Q: What does r²SCAN give for a (010)-oriented surface of orthorhombic As2Pd3 (Ibam) (20.5 Å slab)?
A: The electron work function is 4.68 eV.

Q: What does HSE give for Ge substituting for Zn in rock-salt ZnO (Fm-3m) (1 in 16) (remark: doubtful)?
A: The calculated largest eigenvalue gap in the neighborhood of the Fermi level is 1.059 eV.
When undoped ZnO (P63mc) is measured, the band gap is 3.3 eV (298 K).

Q: What does r²SCAN give for the N_{Ga}^{×} defect (site 1 of 3) in monoclinic Al3As5Ga3N (Pm) (supercell of 24 atoms)?
A: The density of states N(E) averaged over approximately EF ± 0.4 eV is 0.073 states/eV per atom.

Q: What does r²SCAN give for monoclinic Lu2Ge2O7 (lutetium pyrogermanate) (C2/m)?
A: The shear modulus (VRH average) is 52.95 GPa, the Young's modulus (Voigt–Reuss–Hill average) is 140.8 GPa, the Poisson's ratio νH in the Hill approximation is 0.330, the longitudinal wave velocity of the polycrystalline aggregate is 5.571 km s⁻¹, the transverse elastic wave velocity in the polycrystal is 2.809 km s⁻¹ and the θD from the mean sound velocity is 392.3 K.

Q: What does HISS give for a (010)-oriented surface of monoclinic Hf2N3Y2 (C2/m) (5.0 Å slab)?
A: The electron work function is 2.95 eV.

Task: estimate the HSE result for orthorhombic Al7As4Sb3 (Imm2).
Answer: calculated largest eigenvalue gap in the neighborhood of the Fermi level 1.371 eV and calculated ε(lowest unoccupied) − ε(highest occupied) 1.371 eV
In the lab, Al7As4Sb3 (alloy, F-43m) shows a band gap of 1.64 eV (film, photocurrent spectrum).

Q: What does BEEF-vdW give for monoclinic Ag2Al2SSe3 (C2) (remark: doubtful)?
A: The directionally averaged hole effective mass (harmonic mean) is 0.523 m_0.

Task: estimate the HSE03 result for the (110) surface of TaRh2Al (P4/mmm) (10.2 Å film).
Answer: calculated E_gap 0.00 eV

Q: What does r²SCAN give for Zn substituting for Ni in MgScNi4 (F-43m) (1 in 16)?
A: The density of states N(E) averaged over approximately EF ± 0.4 eV is 0.731 states/eV per atom.

Task: estimate the r²SCAN result for As substituting for O (site 3 of 3) in Li3ScB2O6 (P21/c) (1 in 24).
Answer: total magnetic moment per cell 1 μB and maximum local spin moment 0.248 μB

Q: What does r²SCAN give for Ga substituting for Ge in Ti4Co7Ge6 (Im-3m) (1 in 12)?
A: The density of states N(E) averaged over approximately EF ± 0.4 eV is 0.666 states/eV per atom.

Task: estimate the HSE result for the V_{Mo}^{×} defect in cubic CuIrMo6 (Pm-3) (supercell of 32 atoms).
Answer: density of states N(E) averaged over approximately EF ± 0.4 eV 0.739 states/eV per atom

Task: estimate the r²SCAN+SOC result for a (110)-oriented surface of tetragonal ordered Cd0.5Hg0.5S (I-42d) (4.1 Å slab).
Answer: calculated Eg^dir 1.916 eV

Q: What does GGA-PBEsol give for monoclinic Cd4Mg2S3Se2Te (Cm)?
A: The formation energy is -0.76 eV/atom.

Q: What does HSE12s give for the (001) surface of orthorhombic SrSnO3 (Pnma) (11.4 Å film)?
A: The electron affinity χ is 4.02 eV.

Task: estimate the GGA-PBEsol result for a (101)-oriented surface of tetragonal Al3Fe2Mn (P4/mmm) (8.1 Å slab) (remark: doubtful).
Answer: magnetization M 0.74 μ_B/atom

Task: estimate the r²SCAN result for Te substituting for Si in Mg2SiO4 (Fd-3m) (1 in 8).
Answer: calculated largest eigenvalue gap in the neighborhood of the Fermi level 3.490 eV and calculated ε(lowest unoccupied) − ε(highest occupied) 3.490 eV
As measured, undoped Mg2SiO4 (forsterite, Pnma) has a band gap of 8.4 eV (single crystal).

Q: What does HSE give for the P_{As} defect (next to 2 B) in orthorhombic As3BGaIn (Imm2) (sublattice concentration 1/15)?
A: The calculated largest eigenvalue gap in the neighborhood of the Fermi level is 0.791 eV and the calculated ε(lowest unoccupied) − ε(highest occupied) is 0.791 eV.

Q: What does MACE-MPA-0 (machine-learned potential) give for orthorhombic Ag2Cu2Rh3 (Cmcm)?
A: The shear modulus (VRH average) is 51.34 GPa, the Young's modulus (Voigt–Reuss–Hill average) is 136.0 GPa, the ω_max(Γ) of the simulation cell is 190.3 cm-1, the excess enthalpy over a mechanical mixture of I4/mmm Rh3Cu4 and I4/mmm Rh3Ag4 is 44.23 meV atom⁻¹, the Poisson's ratio νH in the Hill approximation is 0.325 and the longitudinal wave velocity of the polycrystalline aggregate is 4.349 km s⁻¹.

Q: What does HSE03 give for a (110)-oriented surface of orthorhombic AgSSe2SrY (Cmcm) (11.8 Å slab)?
A: The electron affinity χ is 3.05 eV.

Task: estimate the r²SCAN result for La2Hf3O9 (I23).
Answer: formation energy -3.64 eV/atom

Q: What does HISS give for a (110)-oriented surface of cubic AlCuRhSc (F-43m) (13.1 Å slab)?
A: The electron work function is 3.96 eV.

Q: What does r²SCAN+SOC give for the Li_{Ag} defect in orthorhombic AgCu7 (Fmmm) (sublattice concentration 1/4)?
A: The density of states N(E) averaged over approximately EF ± 0.4 eV is 0.287 states/eV per atom.

Task: estimate the DFT-LDA result for a (11-20)-oriented surface of rhombohedral KLiSbTl (R3m) (7.1 Å slab) (remark: doubtful: it includes the strain energy of another functional's geometry).
Answer: surface energy γ 0.45 J/m^2